Calculated properties

GeV3O9 (P4/ncc, No. 130)
functional: r²SCAN+U
mean atomic volume: 14.0 Å^3/atom

K3Sb (P63/mmc)
functional: diffusion Monte Carlo on cohesion (with LDA's fixed nodes)
diffusion Monte Carlo cohesive energy: 1.84 eV/atom

Rh2CoSn (I4/mmm, No. 139)
functional: r2SCAN meta-GGA
E_form: -0.27 eV/atom

V3GaN (Cmcm)
functional: r2SCAN meta-GGA
remark: the magnetic order is undecided
largest atomic magnetic moment: 0.51 μB
magnetization: 0.00 T
magnitude of the spin polarization at the Fermi level: 0.00 %
magnetic energy difference ΔE = E_other − E_FM (lowest-energy other order): -4 meV per magnetic atom

ZrFe5Si3 (P21/m, No. 11), (20-1) surface
functional: r2SCAN meta-GGA
E_surf: 2.20 J/m2

Na2HgGeSe4 (I-42m), (110) surface
functional: r2SCAN meta-GGA
E_surf: 0.19 J/m2

Li5Cu6(P2O7)4 (P-1)
functional: r²SCAN+U
E_form: -2.13 eV/atom

KInSe2 (I-42d, No. 122)
functional: HSE06 hybrid DFT
calculated E_gap: 2.34 eV
measured: KInSe2 (C2/c): optical gap = 2.71 eV (at an unstated temperature, from a Tauc plot of absorption, on a film)